Calculated properties

Calculations on monoclinic La2HfO5 in No. 15 with r2SCAN meta-GGA yield a volumetric mass density of 7.313 g/cm3, an average nearest-neighbor distance of 2.154 Å, a cell parameter along the b axis of 5.625 Å, a unit-cell parameter c of 7.889 Å, a conventional unit-cell parameter β of 110.5 degrees and an average distance from the La site to its 6 nearest neighbors of 2.479 Å. Calculations on orthorhombic BaEuIr2Ge6 in No. 38 with DFT (PBEsol) yield a net spin moment of 0.7 μB per atom. With mBEEF, we obtain for rhombohedral ordered Mg0.5Cd0.5S in No. 160 (+0.75% biaxial strain in the (0001) plane) a strain energy Es of 0.759 meV atom⁻¹ and a mean in-plane stress σ∥ (positive = tensile) of 0.839 GPa. With DFT-LDA, we obtain for trigonal silica (SiO2) in No. 164 (remark: without LO-TO splitting) a highest-frequency Γ mode without LO–TO splitting of 853 cm⁻¹. In experiments on SiO2 (P42/mnm), the highest zone-centre phonon is 966.2 cm⁻¹ (Raman).